Calculated properties

At the DFT-r2SCAN level, Ag<sub>2</sub>GeO<sub>3</sub> (P2<sub>1</sub>2<sub>1</sub>2<sub>1</sub>) shows an average volume per atom of 14 Å³ per atom.
According to DFT-r2SCAN, layered perovskite Sr<sub>2</sub>TiO<sub>4</sub> has an average volume per atom of 14 Å³ per atom. When it is measured, the volume is 13.58 Å³/atom (diffraction).
According to DFT-r2SCAN, a random solid solution of Ti<sub>0.25</sub>Hf<sub>0.75</sub>P<sub>2</sub> (Pnma) has an average volume per atom of 16 Å³ per atom.
At the r²SCAN+U level, BaYFe<sub>2</sub>O<sub>5</sub> (P4/mmm) shows an average volume per atom of 13 Å³ per atom. Experiment gives it a volume of 12.94 Å³/atom (diffraction).